[rigid-ion Morse (force field)] BTO (BaTiO₃) (No. 6), +0.5% (001) biaxial strain (remark: doubtful): energy relative to the unstrained cell = 0.407 meV/atom, mean in-plane stress, positive in tension = 1.024 GPa
[PET-OMat-S+D3(BJ) (machine-learned potential)] CsPbI₂Br (No. 123): volume = 47.1 Å³/atom [experimental value: CsPbI2Br (P21/m): volume 48.16 Å³/atom (295 K, diffraction)]